| formula | symmetry | case | experiment | method | remark | result |
|---|---|---|---|---|---|---|
| RhTeBr | C2/m | - | - | rMS-RPBEl | doubtful: it includes the strain energy of another functional's geometry | formation energy from the elements -0.4 eV/atom |
| KSnS2 | R-3m | - | - | r²SCAN | - | ΘD (elastic) 238.8 K |
| TaTi2O6 | P312 | - | - | HSE06 | - | largest on-site spin moment 0.806 μB |
| Ti3Mo2C2N3 | R3m | - | - | WC | - | density of states within about 0.2 eV of the Fermi energy 0.449 states/eV per atom |
| MnBeZn2S4 | I-42m | at the lattice parameters of MgBeZn2S4 | - | HSE06 | - | magnetic moment 0.6 μB/atom |
| SnSTe | R-3m | - | - | HSE06 | - | theoretical bandgap energy 0.0 eV |
| Mg2Hf7O16 | R-3 | - | - | SevenNet-0 (machine-learned potential) | - | Voigt–Reuss–Hill shear modulus 72.80 GPa; Young's modulus (Voigt–Reuss–Hill average) 191.5 GPa; C11 265.8 GPa; C12 132.5 GPa; C13 122.4 GPa; C33 270.2 GPa |
| SO3 | P-42_1c | - | SO3 (Pna21): volume = 14.49 Å³/atom (diffraction) | r2SCAN+D3(BJ) | - | V/N 13 Å^3/atom |
| Sc6WO12 | R-3 | - | - | AK13 | - | hole effective mass (harmonic mean over directions) 1.351 m₀ |
| C4H6Cl10Si4 | P-1 | P = 4 GPa | - | r2SCAN+rVV10 | - | electron band mass 1.33 m₀ |
| Ba2HfSe4 | P2_1/m | - | - | HSE06 | - | theoretical bandgap energy 3.0 eV |
| ZrSSe | P6_3mc | at the lattice parameters of SnSSe | - | r2SCAN+rVV10 | - | bulk modulus B0 35 GPa |